{"compound": "In3GaSb4", "space_group": "Amm2", "method": "r²SCANh", "theoretical band gap [eV]": 0.3}
{"compound": "AlN", "space_group": "R3m", "method": "DFT-LDA", "volume [Å³/atom]": 10, "expt.": "AlN (P63mc): volume 10.43 Å³/atom (diffraction)"}